Task: estimate the r²SCAN result for CuAlC4N4 in No. 215 (remark: without LO-TO splitting).
Answer: highest phonon wavenumber at q = 0 (without LO–TO splitting) 2273 cm^-1

Task: estimate the PET-OMat-S (machine-learned potential) result for BaTiAs2 (barium titanium arsenide) in No. 194.
Answer: Voigt–Reuss–Hill shear modulus 31.96 GPa, isotropic Young's modulus in the Voigt–Reuss–Hill (VRH) scheme 81.57 GPa, C11 86.72 GPa, C12 39.33 GPa, C13 47.17 GPa and C33 112.6 GPa

Task: estimate the GGA-PBEsol result for Na2CdGeS4 in I-4.
Answer: C33 26.73 GPa, C44 16.68 GPa, Poisson's ratio νH in the Hill approximation 0.370, polycrystalline P-wave velocity 3.721 km s⁻¹, transverse sound velocity vt of the polycrystalline aggregate 1.688 km s⁻¹ and Debye temperature from elastic constants 195.1 K

Task: estimate the GAM result for Al2NP in No. 156.
Answer: mean atomic volume 15.1 Å³/atom

Q: What does PET-OMAD-S (machine-learned potential) give for NbWVC3 in Cm?
A: The mean atomic volume is 10.2 Å³/atom.

Q: What does rVV10 give for rhombohedral bismuth(III) telluride (P = 4.5 GPa)?
A: The lowest zone-centre optic mode frequency (negative when imaginary) is 47.18 cm^-1, the mean phonon thermal conductivity κph at a temperature of 300 K is 3.496 W/mK, the κ_lat ⊥ c at 300 K is 3.437 W/mK, the c-axis κ_lat at 300 K is 3.614 W/mK and the lattice thermal conductivity (κxx + κyy + κzz)/3 at 300 K with one isotope per element is 3.531 W/mK.
In experiments on Bi2Te3 (R-3m), the thermal conductivity is 2 W/(m K) (single crystal, 2.3e+19 carriers per cm³, in the basal plane, 300 K, n-type). In experiments on Bi2Te3 (rhombohedral, R-3m) at ambient pressure, the thermal conductivity is 0.7 W/(m K) (along c, approximate value). In experiments on Bi2Te3 (tetradymite, R-3m) at ambient pressure, the thermal conductivity is 3 W/(m K) (300 K).

Task: estimate the GGA-PBEsol result for intermetallic Co2NiAl in No. 123 (remark: without LO-TO splitting).
Answer: highest phonon wavenumber at q = 0 (without LO–TO splitting) 357 cm^-1

Q: What does GGA-PBEsol give for Ti3AuRh2 in P4/mmm?
A: The mean atomic volume is 15.1 Å³/atom.

Task: estimate the vdW-DF3-opt2 result for HfMo3S6Te2 in No. 156.
Answer: formation energy from the elements -0.90 eV per atom

Task: estimate the optB88-vdW result for Sr2CN2ClBr in Cm.
Answer: formation energy from the elements -1.77 eV per atom

Q: What does optB86b-vdW give for thortveitite-type indium disilicate (-1.6% axial strain in the [010] direction)?
A: The mean atomic volume is 12.1 Å³/atom.
When unstrained In2Si2O7 (C2/m) is measured, the volume is 11.89 Å³/atom (300 K, diffraction).

Task: estimate the HSE result for B-Ta2O5 in C2/c.
Answer: mean nearest-neighbour (NN) distance of tantalum for a coordination number of 6 1.998 angstrom